DFT results

formula  space group  case  theory  result  experiment
Au2SiSe3  Cmc2_1  -  WC  calculated smallest direct gap 1.667 eV  -
HfSn2S2Se4  Cm  [010] axis strained uniaxially by +2.4%  vdW-DF-cx  calculated smallest direct gap 0.714 eV  -
scheelite-type ScVO4  I41/a  +1% biaxial strain in the (001) plane, other dimensions held  HSE06  calculated smallest direct gap 4.061 eV; energy relative to the unstrained cell 2.572 meV/atom; mean in-plane stress, positive in tension 4.260 GPa  unstrained ScVO4 (I41/amd): optical gap = 3.49 eV (77 K, lowest band of the luminescence excitation spectrum)
Li9NTe3  Pm-3m  -  r2SCAN  calculated smallest direct gap 2.384 eV  -